Simulation summary

We ran r2SCAN+D4 on CoP (Pnma) and found that its lattice parameter a is 4.988 Å, its unit-cell edge length b is 3.247 Å and its c-axis length is 5.526 Å. Experimentally, it has a = 5.08, b = 3.28, c = 5.59 Å (powder X-ray diffraction, on the paper's own axes).
When NbMn2 Laves phase is calculated with B3LYP, the ΔEf is 0.1 eV per atom. When NbMn2 (P63/mmc) is measured, the formation enthalpy is -45.2 kJ/mol, or -0.156 eV per atom (at 298 K, by drop calorimetry).